Formula, Symmetry, System, observed, Functional, Remark, V/N [Å³ per atom]
Rb2K2BeAsP, R3m, -, -, GGA-PBEsol, -, 34.4
Sr2PdGe, Amm2, -, -, PET-MAD-S 1.6 (machine-learned potential), -, 28.8
PbGeSi6, Cm, -, -, r2SCAN+SOC, -, 22.4
iron monoboride (FeB), P-6m2, +1.5% biaxial strain in the (11-20) plane, "unstrained FeB (Pnma): volume 8.23 Å³/atom (300 K, diffraction)", LDA, -, 7.9
Au2Ge2BiSb, Pm, -, -, HSE06, doubtful: it relaxed to a cell whose proportions differ from the given one's by over 8%, 22.7
YAg5Sb, P4/mmm, -, -, HSE06, doubtful: it relaxed to a cell whose proportions differ from the given one's by over 8%, 22.3
HfNbCGa, P6_3mc, -, -, r²SCAN, -, 15.2
SrK2S2, P-3m1, -, -, rev-vdW-DF2, -, 29.8
Ti4ZnInP2, P-6m2, -, -, optB88-vdW, -, 17.6
PtIr2Cu3, P-6m2, -, -, HSE06, -, 13.4
fcc copper, -, -, "volume 11.79 Å³/atom (293 K, diffraction)", PET-OMAD-S (machine-learned potential), -, 11.3
In3B2P4Sb, R3m, -, -, PET-OMat-S (machine-learned potential), -, 20.2